Simulation summary

Crystal & Symmetry & System & experimental value & Functional & Remark & Result \\
\hline
Ba3 Fe1 O6 Sc1 & R$\bar{3}$c, No. 167 & - & - & PBE+U & - & E$_{form}$ -2.96 eV per atom \\
CsH2PO4 & P21/m & - & - & HSE06@PBE & - & theoretical lowest direct bandgap 6.974 eV \\
Al1 As2 Ga2 P1 & C2, No. 5 & +2.25% biaxial strain in the (001) plane & - & DFT-PBEsol & - & cell volume per atom 22.4 Å^3/atom \\
2H-SiGe & - & - & - & DFT (r2SCAN) & - & E$_{form}$ 0.03 eV per atom \\
Ba2TiSnO6 & Amm2 & +2.4% uniaxial strain along [001], other dimensions held & - & DFT-PBEsol & - & average electron effective mass 0.45 mₑ \\
Nb2 S3 Se1 & P3m1, No. 156 & - & - & PBE+D3(BJ) & - & C44 3.59 GPa; ν (Hill average) 0.330 \\
Li2O & Fm-3m & +2% biaxial strain in the (111) plane, other dimensions held & - & rigid-ion Morse (force field) & - & strain energy per atom 5.658 meV per atom; average of the two in-plane principal stresses (tension taken as positive) 5.206 GPa \\
Co4 Nb1 W1 & F$\bar{4}$3m, No. 216 & -0.75% uniaxial strain along [110] & - & MACE-MPA-0 (machine-learned potential) & - & cell volume per atom 12.3 Å^3/atom \\
Br6 P1 Tl3 & Fm$\bar{3}$m, No. 225 & - & - & DFT-PBE & - & cell volume per atom 36.0 Å^3/atom \\
ScTaO4 & Cmmm & on the lattice of AlTaO4 & - & DFT (LDA) & - & theoretical lowest direct bandgap 2.653 eV \\
Hf1 S1 Se1 & P3m1, No. 156 & -1% biaxial strain in the (0001) plane & - & GW (G₀W₀@PBE) & - & theoretical band gap 1.08 eV \\
La1 O12 Sb5 & R$\bar{3}$m, No. 166 & - & - & revPBE & - & theoretical band gap 2.48 eV \\
HZO & Cmmm, No. 65 & +3% biaxial strain in the (001) plane, other dimensions held & - & PBE0@PBE & - & theoretical lowest direct bandgap 6.185 eV \\
Hf1 O6 Ru1 Sr2 & C2/m, No. 12 & - & - & vdW-DF2 & - & magnetic moment per atom 0.20 μB/atom \\
Ba1 Ca1 Nb2 O6 & P4/mmm, No. 123 & - & - & SevenNet-0 (machine-learned potential) & - & lowest Γ-point phonon frequency excluding acoustic modes (imaginary reported as negative) -82.68 cm^-1 \\
Cd1 Mg4 O5 & I$\bar{4}$m2, No. 119 & +1.6% biaxial strain in the (001) plane & - & DFT-PBEsol & doubtful & direction-averaged hole mass m$_{h}$ (harmonic mean) 1.451 mₑ \\
InAlP2 & P-4m2 & - & - & DFT-PBEsol & - & calculated density 3.718 g cm⁻³; mean nearest-neighbour (NN) spacing 2.420 Å; lattice parameter along the a axis 4.007 Å; cell parameter along the c axis 5.667 Å; mean distance between the indium site and the 4 closest atoms 2.528 Å \\
PdIr3GeSi & Pmma & at 3 GPa & - & DFT-PBE & - & density of states within about 0.4 eV of the Fermi energy 0.555 states/eV per atom \\
Cl3 La2 Mn2 N3 & P$\bar{6}$m2, No. 187 & on the lattice of In2Mn2N3Cl3 & - & DFT (r2SCAN) & - & magnetic moment per atom 0.70 μB/atom \\
Mg2SSe & P3m1 & at 2 GPa & - & DFT (LDA) & - & theoretical band gap 2.66 eV \\
Ni3 Pd1 Si4 & Pm, No. 6 & +1.5% biaxial strain in the (100) plane & - & GFN1-xTB (tight binding) & doubtful: it relaxed to a cell whose proportions differ from the given one's by over 8% & strain energy per atom 2.443 meV per atom; average of the two in-plane principal stresses (tension taken as positive) 1.296 GPa \\
Hf2 S3 Se4 Sn2 Te1 & - & two-dimensional crystal & - & rSCAN & doubtful & electron affinity χ 5.92 eV \\
HfSiO4 & I-4m2 & - & HfSiO4 (I41/amd): formation enthalpy -2050 kJ/mol (powder, 298 K, drop solution calorimetry) & SevenNet-l3i5 (machine-learned potential) & - & E$_{form}$ -2.89 eV per atom \\
Ba2YTaF12 & C222 & +2% uniaxial strain along [010], other dimensions held & - & HSE06@PBE & - & theoretical band gap 7.34 eV \\
MoReTe4 & P-6m2 & - & - & DFT (LDA) & - & cell volume per atom 23.7 Å^3/atom \\
O4 Si1 Sn1 & Cmmm, No. 65 & +1% uniaxial strain along [001] & - & PET-OMat-S (machine-learned potential) & - & strain energy per atom 1.062 meV per atom; axial stress under uniaxial loading (tensile positive) 3.300 GPa \\
Ge1 N3 O2 Y3 & Fmm2, No. 42 & +0.75% biaxial strain in the (001) plane & - & DFT-PBEsol & doubtful & average electron effective mass 0.66 mₑ \\
Co2 Ru1 Si3 V3 & Imm2, No. 44 & +1.2% biaxial strain in the (001) plane & - & CHGNet 0.3.0 (machine-learned potential) & - & strain energy per atom 2.435 meV per atom; average of the two in-plane principal stresses (tension taken as positive) 2.177 GPa \\
F6 Mn1 Na2 & Fm$\bar{3}$m, No. 225 & - & - & DFT (r2SCAN) & - & magnetic moment per atom 0.33 μB/atom \\
LaAs3O9 & C2221 & - & - & DFT (r2SCAN) & - & direction-averaged hole mass m$_{h}$ (harmonic mean) 2.551 mₑ \\
V6GaGe & Pm-3 & +2% biaxial strain in the (001) plane, other dimensions held & - & DFT-PBEsol & - & mean nearest-neighbour (NN) spacing 2.425 Å; shortest Ga–X distance (X in the first shell) 2.675 Å; maximum first-shell bond length around gallium 2.694 Å \\
Al1 Ga1 P2 & P3m1, No. 156 & +1.5% uniaxial strain along [11-20], other dimensions held & - & PBE+D3 & - & average electron effective mass 0.38 mₑ \\